DFT results

| compound | space group | system | theory | remark | result | expt. |
|---|---|---|---|---|---|---|
| Sn8Si7C | R3m | - | MACE-MPA-0 (machine-learned potential) | - | polycrystalline shear modulus in the Voigt-Reuss-Hill approximation 23.74 GPa; Hill-averaged Young's modulus 63.72 GPa; C11 101.0 GPa; C12 50.14 GPa; C13 47.79 GPa; C33 112.5 GPa | - |
| Mo2Co3Al | P63/mmc | - | vdW-DF3-opt2 | - | mean density of states in a window of roughly ±0.4 eV centred on EF 1.328 states/eV per atom | - |
| Mg5Ni6Al intermetallic | No. 71 | - | EAM (force field) | without LO-TO splitting | highest optical phonon frequency at Γ 365 1/cm | - |
| V3CrC4 (vanadium chromium carbide) | No. 123 | - | mBEEF | - | mean atomic volume 8.7 Å³/atom | - |
| InAl6P7 | R3m | - | PBEsol | - | mh* (harmonic average over directions) 0.387 m0 | - |
| ordered MgSn0.5Si0.5As2 | No. 82 | - | HSE06 | - | lattice constant a 5.985 angstrom; lattice constant c 11.34 angstrom; ρ 4.049 g/cm³; average nearest-neighbor distance ⟨dNN⟩ 2.454 angstrom; minimum first-shell distance around Mg 2.601 angstrom; largest Mg–ligand distance in the first coordination shell 2.637 angstrom | - |
| Y2CoAuO6 (yttrium cobalt gold oxide) | No. 148 | - | M06-SX | doubtful | largest atomic spin magnetic moment 0.891 μB | - |
| Hf4MgGaN2 | P-6m2 | - | rSCAN | doubtful: it includes the strain energy of another functional's geometry | heat of formation -1.14 eV atom⁻¹ | - |
| RbScGaF7 | Amm2 | - | r²SCAN | - | optical transition energy (median) 13.86 eV | - |
| Sc6YGaN8 (scandium yttrium gallium nitride) | No. 5 | - | PET-OMAD-S (machine-learned potential) | - | lowest zone-center optical phonon frequency (negative if imaginary) 82.59 1/cm | - |
| Ba2LaBiO6 | R-3 | - | MACE-MPA-0+D3(BJ) (machine-learned potential) | - | lowest zone-center optical phonon frequency (negative if imaginary) 35.73 1/cm | - |
| Ga4NP2As | P3m1 | - | HSE06 | - | calculated band gap Eg 0.00 eV | - |
| Nb3Co2Al3 intermetallic | No. 189 | - | PET-OMat-S (machine-learned potential) | - | mean atomic volume 15.6 Å³/atom | - |
| Mg2NiO3 | P-3m1 | - | r²SCAN | - | conduction-band effective mass 1.61 m0 | - |
| MgAu2SiS2Se2 | No. 5 | - | r²SCAN | - | heat of formation -0.58 eV atom⁻¹ | - |
| Cs2CuAuCl6 (cesium copper gold chloride) | No. 139 | - | PBEsol | without LO-TO splitting | highest optical phonon frequency at Γ 369 1/cm | - |
| TaHf7N4 (tantalum hafnium nitride) | No. 156 | - | LDA | doubtful: it includes the strain energy of another functional's geometry | heat of formation -1.46 eV atom⁻¹ | - |
| Sr3WO6 (strontium tungsten oxide) | No. 12 | biaxially strained by +2% in the (010) plane | PBEsol | - | mh* (harmonic average over directions) 2.278 m0; ΔE vs. the undeformed cell 7.175 meV atom⁻¹; average in-plane stress (σxx + σyy)/2 (tensile > 0) 3.947 GPa | - |
| SrFe2O4 (strontium iron oxide) | No. 74 | - | rigid-ion Morse (force field) | doubtful: it relaxed to a cell whose proportions differ from the given one's by over 8%; without LO-TO splitting | highest optical phonon frequency at Γ 760 1/cm | - |
| Eu3Mg4Y | P4/mmm | - | HSE06 | - | C13 19.27 GPa; C33 33.74 GPa; C44 25.03 GPa; largest atomic spin magnetic moment 7.133 μB; Poisson's ratio (Hill) 0.235 | - |
| ordered Al0.25In0.5Ga0.25P0.75Sb0.25 | No. 6 | biaxially strained by +0.8% in the (001) plane | PBEsol | - | calculated Eg (direct) 0.377 eV | - |
| C6H6N4O2 | No. 2 | (001)-plane biaxial strain: +3%, cell clamped out of plane | r²SCAN | - | calculated band gap Eg 2.79 eV | - |
| Na4MgSi2Se6 | No. 5 | under uniaxial strain of -1% in the [100] direction | PBEsol | - | calculated Eg (direct) 2.765 eV | unstrained Na4MgSi2Se6 (monoclinic, C2): band gap 2.85 eV |
| CaPt3Si2 (calcium platinum silicide) | No. 191 | - | SevenNet-l3i5 (machine-learned potential) | - | heat of formation -0.93 eV atom⁻¹ | - |
| Pt2Si3 (platinum silicide) | No. 194 | pressurized to 4 GPa | r²SCAN | - | lattice constant a 3.879 angstrom; lattice constant c 11.95 angstrom; ρ 10.12 g/cm³; average nearest-neighbor distance ⟨dNN⟩ 2.446 angstrom; minimum first-shell distance around Pt 2.404 angstrom; largest Pt–ligand distance in the first coordination shell 2.694 angstrom | Pt2Si3 (P63/mmc): a = 3.841, c = 11.924 Å (film, X-ray diffraction) |
| W3SiC | No. 63 | - | PBEsol | - | heat of formation -0.06 eV atom⁻¹ | - |
| Ti3Fe4Ga intermetallic | No. 123 | - | SevenNet-l3i5 (machine-learned potential) | - | heat of formation -0.45 eV atom⁻¹ | - |
| AuCu5P | P4/mmm | - | PET-OMat-S (machine-learned potential) | - | heat of formation -0.04 eV atom⁻¹ | - |
| Pd6Pt intermetallic | No. 12 | - | GFN1-xTB (tight binding) | - | polycrystalline shear modulus in the Voigt-Reuss-Hill approximation 13.80 GPa; Hill-averaged Young's modulus 40.20 GPa; Poisson's ratio (Hill) 0.456; longitudinal wave speed cL in a polycrystal 3.723 km s⁻¹; transverse elastic wave velocity in the polycrystal 1.058 km s⁻¹; Debye temperature from elastic constants 142.4 K | - |
| SrMnSb2 (strontium manganese antimonide) | No. 129 | biaxially strained by +0.75% in the (001) plane | TPSS | - | magnetic moment per atom 0.00 μ_B/atom | - |
| BaMg2Si2O7 | No. 15 | under uniaxial strain of +2% in the [100] direction | AK13 | - | conduction-band effective mass 0.54 m0 | - |
| PdGe2 (palladium germanide) | No. 64 | - | PBEsol | - | Debye temperature from elastic constants 270.9 K | - |